When Sr₂HfGeO₆ (Fm3̄m) (lattice fixed to that of Sr₂HfSnO₆) is calculated with r2SCAN+rVV10, the direction-averaged hole mass mh (harmonic mean) is 1.255 m_0. When ZrNb₅N₆ (Cmmm) (at a pressure of 3 GPa) is calculated with r2SCAN meta-GGA, the volume per atom is 10.9 A^3/atom. We ran Stillinger-Weber (force field) on Cd₄S₃Se (Pmm2) ((001) in-plane biaxial strain of +1.6%) and found that its energy difference ΔE with respect to the unstrained lattice is 4.429 meV per atom and its half-trace of the in-plane stress tensor (compression negative) is 1.694 GPa. We ran r2SCAN meta-GGA on a sheet of SnPtS₂Se₂ (uniaxially strained in-plane by +1%, normal to a shortest lattice vector) and found that its direction-averaged hole mass mh (harmonic mean) is 0.417 m_0, its energy difference ΔE with respect to the unstrained lattice is 0.903 meV per atom and its uniaxial stress (tension positive) is 0.780 N/m. When GaAlP₂ (P3m1) (at a pressure of 2 GPa) is calculated with PET-OMat-S (machine-learned potential), the volume per atom is 20.4 A^3/atom. When Cs₂Pb₂Cl₃Br₃ (P4̄m2) is calculated with DFT (PBE), the unit cell dimension a is 5.871 Å, the lattice constant c is 11.76 Å, the mass density is 4.206 g/cc and the nearest-neighbor distance averaged over all atoms is 3.153 Å. When Os (P63/mmc) (at 7.5 GPa) is calculated with DFT-LDA, the volume per atom is 13.4 A^3/atom. In experiments on Os (P63/mmc) at ambient pressure, the volume is 13.98 Å³/atom (diffraction). We ran revPBE on TiMo₃N₄ (P6̄m2) (remark: doubtful: it includes the strain energy of another functional's geometry) and found that its formation enthalpy is -0.51 eV atom⁻¹. We ran r2SCAN+D3(BJ) on Hg₄S₃Te (P3m1) and found that its volume per atom is 28.0 A^3/atom. When W3TlO9 (P6mm) (-1.2% biaxial strain in the (10-10) plane) is calculated with DFT (PBE) (remark: doubtful), the energy difference ΔE with respect to the unstrained lattice is 6.405 meV per atom. We ran DFT (PBEsol) on Pb₂MnS₃ (C2/m) (biaxially strained by +1.6% in the (100) plane, cell otherwise fixed) (remark: doubtful: the gap is so narrow that the bands may be crossed or inverted) and found that its computed bandgap energy is 0.10 eV. We ran HSE06@PBE on a sheet of WSSe (+1% uniaxial strain along a shortest lattice vector) and found that its computed minimum direct band gap is 2.088 eV. We ran Stillinger-Weber (force field) on Zn6S2Se3Te (P3m1) and found that its lowest q = 0 optical phonon frequency ν_opt (minus sign if imaginary) is 38.31 cm⁻¹. When ScGaMgO4 (R3m) (+1.5% biaxial strain in the (10-10) plane) is calculated with DFT (PBE) (remark: doubtful), the direction-averaged hole mass mh (harmonic mean) is 1.532 m_0. When NiAs-type CuSn (P6₃/mmc) is calculated with DFT (PBEsol), the C13 is 57.30 GPa, the C33 is 169.2 GPa, the C44 is 54.84 GPa, the Voigt-Reuss-Hill Poisson ratio ν_VRH is 0.311, the polycrystalline longitudinal sound velocity is 4.197 km/s and the vt (polycrystal) is 2.200 km/s. We ran DFT (PBEsol) on CrNbS4 (Cmmm) (-1.5% biaxial strain in the (001) plane) and found that its volume per atom is 18.0 A^3/atom.